Pd5SnSi (P4/mmm): theory against experiment

Lattice constant a: calculated: r2SCAN 3.974 Å | experiment: 3.95 Å (cell quoted from ICSD entry 649621)
Lattice constant c: calculated: r2SCAN 6.937 Å | experiment: 6.959 Å (cell quoted from ICSD entry 649621)